Task: estimate the MACE-MPA-0 (machine-learned potential) result for the (010) facet of InGaAlAs3 [No. 44] (film 10.4 angstroms in thickness).
Answer: surface energy σ 0.54 J m⁻²

Task: estimate the LDA result for Ti3Ta5C4 [P3m1].
Answer: density of states within about 0.4 eV of the Fermi energy 0.625 states/eV per atom

Task: estimate the RPBE+D3 result for the (11-20) facet of Al3P2As [No. 156] (film 3.9 angstroms in thickness).
Answer: IP 5.84 eV

Task: estimate the r²SCAN+D3(BJ) result for ThTe3 [P21/m].
Answer: volume 35.8 Å3/atom

Q: What does PBEsol give for Cd substituting for Ag in AgAu [R-3m] (1 in 16)?
A: The a-axis length is 2.881 angstrom, the unit-cell edge length c is 14.10 angstrom, the ⟨d_NN⟩ (dopant site, 12-fold coordination) is 2.895 angstrom and the relative change in volume per atom is 0.448 %.

Task: estimate the r²SCAN+rVV10 result for an atomically thin sheet of ordered InSe0.5S0.5 [No. 160] (1 layer thick) (remark: doubtful).
Answer: electron affinity (EA) 4.39 eV

Q: What does PBEsol give for the (010) facet of FeB4 (iron tetraboride) [No. 58] (film 7.9 angstroms in thickness) (remark: doubtful)?
A: The WF is 5.83 eV.

Measurements on GeSe (orthorhombic (GeS-type, Pnma)) find an ionisation energy of 5.47 eV (photoemission).
Task: estimate the revPBE result for an atomically thin sheet of α-germanium(II) selenide [No. 62] (1 layer thick).
Answer: IP 4.36 eV

Q: What does r²SCAN give for Zr2TiNb3 [No. 187]?
A: The volume is 19.4 Å3/atom.

Task: estimate the LDA+SOC result for the Cd_Al defect in NiAl2 [No. 164] (25% Cd doping).
Answer: density of states within about 0.4 eV of the Fermi energy 0.485 states/eV per atom

Task: estimate the PBEsol result for the (001) facet of TiGeSi [No. 15] (film 6.5 angstroms in thickness).
Answer: surface energy σ 1.93 J m⁻²

Task: estimate the revPBE result for the (010) facet of YSc2AlN4 [No. 8] (film 7.9 angstroms in thickness) (remark: doubtful: it includes the strain energy of another functional's geometry).
Answer: surface energy σ 2.41 J m⁻²

Task: estimate the PBEsol result for the (11-20) facet of Cd3ZnS2Se2 [No. 160] (film 8.2 angstroms in thickness).
Answer: electron affinity (EA) 4.25 eV

Q: What does PBEsol give for the (010) facet of HfNiGeSi [No. 11] (film 7.3 angstroms in thickness)?
A: The mean NN distance is 2.386 angstrom, the separation of the film's two opposite outermost atomic planes is 5.484 angstrom and the shortest interatomic distance is 2.215 angstrom.

Task: estimate the PBE result for the Al_Pt defect (site 2 of 3) in PdPtTe2 [No. 6] (25% Al doping).
Answer: a-axis length 7.105 angstrom, b-axis lattice constant 7.625 angstrom, unit-cell edge length c 7.394 angstrom, ⟨d_NN⟩ (dopant site, 4-fold coordination) 2.736 angstrom and relative change in volume per atom 1.054 %

Q: What does PBE+D3 give for the (010) facet of ordered Ge0.5Si0.5O2 [No. 14] (film 8.7 angstroms in thickness)?
A: The IP is 8.39 eV.

Task: estimate the PBE result for ScHfRu2 [No. 123].
Answer: density of states within about 0.2 eV of the Fermi energy 0.461 states/eV per atom, ⟨v_F⟩ 6.014 10⁵ m/s, Voigt–Reuss–Hill shear modulus 80.89 GPa, Young's modulus (Voigt–Reuss–Hill average) 209.2 GPa, elastic constant C11 321.5 GPa and elastic constant C12 97.12 GPa

In experiments on WSe2 (P63/mmc), the formation enthalpy is -185.5 kJ/mol (powder, 298.15 K, fluorine combustion calorimetry).
Q: What does PET-OMat-S+D3(BJ) (machine-learned potential) give for Td-WSe2 [Pmn21]?
A: The enthalpy of formation is -0.45 eV per atom.

Task: estimate the MACE-MPA-0 (machine-learned potential) result for a sheet of SnGeTe4.
Answer: enthalpy of formation -0.02 eV per atom

Task: estimate the r²SCAN result for P substituting for Se in Pb2SeTe [P-1] (1 in 8) (remark: doubtful: the cells may differ in a second way, such as a distortion that only some of them made, so their differences needn't come from the stated change).
Answer: substitutional energy 1.96 eV

Q: What does r²SCAN give for TiNbRu4Al2 [No. 166] (remark: doubtful)?
A: The density of states within about 0.4 eV of the Fermi energy is 0.436 states/eV per atom.

Q: What does PW91 give for the (110) facet of ordered Mg0.5Cd0.5O [No. 123] (film 11.5 angstroms in thickness) (remark: doubtful: it includes the strain energy of another functional's geometry)?
A: The surface energy σ is 0.45 J m⁻².

Task: estimate the LDA result for the (11-20) facet of ordered GaP0.5Sb0.5 [No. 160] (film 8.1 angstroms in thickness).
Answer: mean NN distance 2.398 angstrom, separation of the film's two opposite outermost atomic planes 7.150 angstrom and shortest interatomic distance 2.315 angstrom

Q: What does PBEsol give for LaYTa2O8 [No. 5]?
A: The electron band mass is 1.34 m_0.